DFT results

compound; symmetry; system; experiment; method; result
CuTaO₃; R3̄c, No. 167; temperature: 300; -; HSE06 hybrid DFT; lattice thermal conductivity along the c axis at 300 K (BTE, HSE06) 6.19 W/m-K
Pt₄SnGe₃Te₄; R3, No. 146; -; -; r2SCAN+rVV10; net spin moment 0.00 μB/atom
BiCu2O2(PO4); Pnma; element: O; -; r2SCAN, with a core hole; "average O 1s binding energy (core-hole method) 529.42 eV; ΔEB of O 1s (max − min over sites) 1.23 eV"
Ba₂BiCdO₆; Fm3̄m, No. 225; -; -; r2SCAN meta-GGA; "root-mean-square Fermi speed ⟨v_F²⟩^(1/2) 3.70 10⁵ m/s; ħω_p,a 2.71 eV; plasma frequency ωp along b 2.71 eV; intraband plasma frequency for c-axis polarisation 2.71 eV"
cubic perovskite SrFeO₃; Pm3̄m, No. 221; -; bulk modulus 146 GPa; r2SCAN meta-GGA; bulk modulus B 156 GPa
ilmenite KSbO₃; -; -; -; HSE06 hybrid DFT; net spin moment 0.00 μB/atom
CaTa₂O₄; Pbcm, No. 57; temperature: 300, mass of: Ca, mass: 24.3; -; Boltzmann equation in r2SCAN, with Ca's mass set to 24.3; "coherence fraction κC/(κP + κC) at 300 K from r2SCAN BTE calculations with one element's mass modified 0.65 %; Γ_4ph/Γ_total of heat-carrying phonons at 300 K (r2SCAN, BTE, mass of one element changed) 2.4 %; mean free path above which phonons carry half of the heat at 300 K (Boltzmann transport equation, r²SCAN, altered mass for one element) 98.8 nm; lattice thermal conductivity along the a axis at 300 K from the Boltzmann transport equation in r2SCAN with the atomic mass of one element changed 52.87 W/m-K; b-axis lattice thermal conductivity at 300 K (BTE, r2SCAN) with the atomic mass of one element changed 12.12 W/m-K; κL along c at 300 K (r2SCAN BTE, mass of one atomic species changed) 55.30 W/m-K"
Au₅ZnSi; P4/mmm, No. 123; -; -; G0W0 from r2SCAN; "G0W0 quasiparticle lifetime of electrons 2 eV above the Fermi level 16.9 fs; λ_IMFP of electrons at an energy of 2 eV (G0W0) 18.7 nm; λ_IMFP of electrons at an energy of 5 eV (G0W0) 3.0 nm; G0W0 hole lifetime at 2 eV 14.7 fs; G0W0 hole inelastic mean free path at 2 eV 12.8 nm"
Li₂Zn₂PdO₄; Immm, No. 71; temperature: 300; -; Boltzmann equation in PET-MAD, on a structure that the potential relaxed and DFT didn't; "average lattice thermal conductivity at 300 K from the Boltzmann transport equation with a machine-learned potential 16.81 W/m-K; lattice contribution to the thermal conductivity at 300 K, maximum over all directions (Boltzmann transport, machine-learnt potential) 29.11 W/m-K; lattice thermal conductivity along the least conductive direction at 300 K (BTE, machine-learned potential) 9.17 W/m-K; lattice thermal conductivity anisotropy ratio κ_max/κ_min at 300 K (BTE, machine-learned potential) 3.18; direction-averaged LTC in the isotopically pure limit at 300 K (MLP-based phonon BTE) 17.72 W/m-K; mean ratio of phonon linewidth to phonon frequency at 300 K from the Boltzmann equation with MLIP force constants 1.83 %"
La₄As₃; I4̄3d, No. 220; -; -; r2SCAN meta-GGA; "logarithmic average phonon frequency ω_log 10.2 meV; intrinsic London penetration depth calculated with r²SCAN 122 nm; ξ_clean (r²SCAN) 28 nm; Fermi-surface variation of the superconducting energy gap Δ calculated with r2SCAN 23 %; r2SCAN product λ⟨ω²⟩ of EPC constant and mean square phonon frequency 121 meV²"
ZnGa₂SnAs₄; I4̄, No. 82; temperature: 300; -; Boltzmann equation in r2SCAN+rVV10; "r²SCAN+rVV10 κl,avg at T = 300 K 22.5 W/m-K; lattice contribution to the thermal conductivity along the least conducting axis at 300 K, calculated by solving the BTE with the r²SCAN functional 21.21 W/m-K; max-to-min anisotropy ratio of the phonon thermal conductivity at 300 K from r²SCAN BTE calculations 1.09; mean fractional phonon linewidth at T = 300 K from r²SCAN Boltzmann transport calculations 0.73 %; Wigner coherence term as a fraction of the total lattice thermal conductivity at 300 K (r2SCAN, Boltzmann transport) 0.63 %"
LiZr4S7; P-3m1; -; -; r2SCAN+rVV10; "plasma frequency ωp along b 3.61 eV; intraband plasma frequency for c-axis polarisation 0.15 eV; largest principal value of the plasma frequency tensor 3.61 eV"
AgCuBeSnTe₄; I4̄, No. 82; temperature: 600, bands: hse06, carriers: electrons, doping: 19; -; r2SCAN's bands fitted to HSE06's (with spin-orbit coupling); Eg of the adopted band structure in HSE06 with spin-orbit interaction 0.68 eV
Hf₄Zr₆Co₉AuSn₂Bi₈; P4̄, No. 81; temperature: 900, carriers: electrons, doping: 19; -; r2SCAN meta-GGA; longitudinal elastic modulus (AMSET input) 222 GPa
Ba₈InGaSb₆O₂₄; I4̄m2, No. 119; -; -; r2SCAN+rVV10; net spin moment 0.00 μB/atom
BaTaN₂; P4/nmm, No. 129; -; -; r2SCAN meta-GGA; "volumetric mass density 8.34 g/cc; energy relative to competing phases 151 meV/atom; cohesive energy (E_coh) 6.07 eV per atom; total DOS at the Fermi energy 0.45 per eV per atom"